Simulation summary

* GeSi7 (space group Amm2), +1% uniaxial strain along [001]: CHGNet 0.3.0 (machine-learned potential) energy relative to the unstrained cell 0.384 meV/atom, uniaxial stress, positive in tension 0.610 GPa
* In₃AsSb₂ (space group Imm2), under biaxial strain of +2.25% in the (001) plane: r2SCAN+D3(BJ)-ATM volume 33 Å³/atom
* MgZn₂S₂Se (space group P3m1), under biaxial strain of +1.5% in the (0001) plane: vdW-DF-C09 energy relative to the unstrained cell 3.887 meV/atom, mean in-plane stress, positive in tension 1.728 GPa
* ordered GaSe₀.₇₅S₀.₂₅ (space group P3m1), under biaxial strain of -4.5% in the (0001) plane: PET-OMAD-S+D3(BJ) (machine-learned potential) energy relative to the unstrained cell 40.05 meV/atom, mean in-plane stress, positive in tension -6.941 GPa
* MnNbCl₆ (space group P-31m): PBE net magnetic moment 0.5 μB/atom
* ordered Sn₀.₂₅Ge₀.₅Si₀.₂₅O₂ (space group Imm2), at p = 4 GPa: r2SCAN mean electron effective mass 0.29 m_e
* ordered In₀.₇₅Ga₀.₂₅Te₀.₅Se₀.₅ (space group C2): LDA theoretical smallest direct gap 0.243 eV
* HfTi4N5 (space group I4/m), -1.6% uniaxial strain along [100]: GFN1-xTB (tight binding) energy relative to the unstrained cell 2.149 meV/atom, uniaxial stress, positive in tension -4.950 GPa
* Ba₂FeTaO₆ (space group P4/mmm), -3% biaxial (001) strain at constant perpendicular cell length: PBE (remark: not the ground state) net magnetic moment 0.4 μB/atom
* ordered In₀.₆Ga₀.₄P₀.₆As₀.₄ (space group R3m), at p = 2 GPa: PBE volume 25 Å³/atom
* PtSSe (space group C2): r2SCAN (remark: doubtful: it includes the strain energy of another functional's geometry) formation energy -0.4 eV/atom
* Mn₆RuPtC₂ (space group P4/mmm): revTPSS (remark: doubtful) theoretical band gap 0.0 eV
* Sb2Te3 (space group C2/c), at 2 GPa: rev-vdW-DF2 volume 31 Å³/atom; vs experiment: Sb2Te3 (R-3m) at ambient pressure: volume 31.97 Å³/atom (302 K, diffraction)
* Sr2ZrPbO6 (space group P4/mmm): LDA volume 14 Å³/atom
* Na2PdC2 (space group P-3m1): PBEsol bulk modulus 49 GPa
* ordered Sn₀.₂Si₀.₈C (space group Imm2), +1% biaxial (001) strain at constant perpendicular cell length: PBEsol (remark: without LO-TO splitting) highest zone-center phonon frequency 840 cm-1